Computed values

Within rev-vdW-DF2, orthorhombic BSb (boron antimonide) in No. 42 (remark: doubtful: the cell's symmetry or starting geometry may have kept it from a lower structure) is found to have a calculated band-gap energy of 0.00 eV.
Sn substituting for Sb (site 1 of 2) in GaAl4As3Sb2 in Cm (1 in 6) was studied in optB88-vdW (remark: doubtful: it includes the strain energy of another functional's geometry), where its substitutional energy equals 1.14 eV.
A freestanding sheet of trigonal Pd$_{3}$P$_{2}$S$_{8}$ (palladium thiophosphate) in No. 164 (3 layers) was studied in r²SCAN, where its ionisation energy equals 6.50 eV.
Within PBEsol+D3, a (100)-oriented beta-gallia surface in No. 12 (17.9 Å film) is found to have an E$_{vac}$ − E$_{CBM}$ of 4.84 eV. In experiments on it, the electron affinity is 4 eV (single crystal, (100) face, photoemission spectroscopy).
Within PBEsol, the (111) surface of Cu2O in Pn-3m (9.8 Å film) is found to have an average nearest-neighbor distance ⟨d$_{NN}$⟩ of 1.825 Å, an extent of the slab's atomic coordinates along the surface normal of 8.620 Å and a shortest interatomic distance d$_{min}$ of 1.802 Å.
A cobalt dopant on a nickel site (CoNi) (16-fold site) in cubic Ni$_{5}$Zr in No. 216 (1 in 20) was studied in PBE (remark: doubtful: it includes the strain energy of another functional's geometry), where its substitutional energy equals 0.40 eV.
A titanium dopant on a bismuth site (TiBi) in caesium silver bismuth chloride double perovskite in No. 225 (1 in 4) was studied in r²SCAN (remark: doubtful: it includes the strain energy of another functional's geometry), where its substitutional energy equals -2.52 eV.
a (100)-oriented tetragonal BiBaO$_{2}$Br surface in No. 107 (4.1 Å film) was studied in PBEsol, where its E$_{vac}$ − E$_{CBM}$ equals 2.85 eV.
V4ON3 in Pm-3m was studied in PET-MAD-S 1.6 (machine-learned potential), where its Hill shear modulus equals 69.73 GPa, its polycrystalline Young's modulus (Hill) equals 193.4 GPa, its highest phonon frequency at q = 0 for the cell used in the calculation equals 495.4 cm^-1, its formation energy referenced to the Fm$\bar{3}$m phases of VO and VN equals -4.431 meV per atom, its polycrystalline Poisson's ratio ν (Hill average) equals 0.387 and its longitudinal sound velocity v$_{l}$ (polycrystalline) equals 7.787 km/s.
Within SevenNet-0+D3(BJ) (machine-learned potential), monoclinic Al$_{2}$GaN$_{3}$ in No. 6 is found to have a formation enthalpy of -1.23 eV per atom.
a (11$\bar{2}$0)-oriented wurtzite indium(III) antimonide surface in No. 186 (6.9 Å film) was studied in HSE03, where its E$_{vac}$ − E$_{CBM}$ equals 4.11 eV. Measurements on InSb (cubic, F-43m) find an electron affinity of 4.59 eV.
Within PBE0@PBE, a (10-10) film of GaP (about 10 Å thick) is found to have an ionisation energy of 6.00 eV.
Within HSE06, a bismuth dopant on a selenium site (BiSe) in a sheet of SiSSe (1 in 12) (remark: doubtful) is found to have a total spin moment m$_{s}$ of the cell of 1 Bohr magnetons.
Within PBEsol, RbYCdN2 in P222 (remark: doubtful) is found to have an orientationally averaged effective hole mass (harmonic average) of 2.612 m_e.
A neutral Co vacancy in KCoO2 in Cmme (32-atom cell) was studied in LDA, where its maximum host-atom displacement Δr$_{max}$ equals 0.550 Å.
a (110)-oriented cubic AgLi$_{2}$Ge surface in No. 225 (6.6 Å film) was studied in r²SCAN, where its D(E) averaged from about 0.2 eV below to about 0.2 eV above E$_{F}$ equals 0.380 states/eV per atom.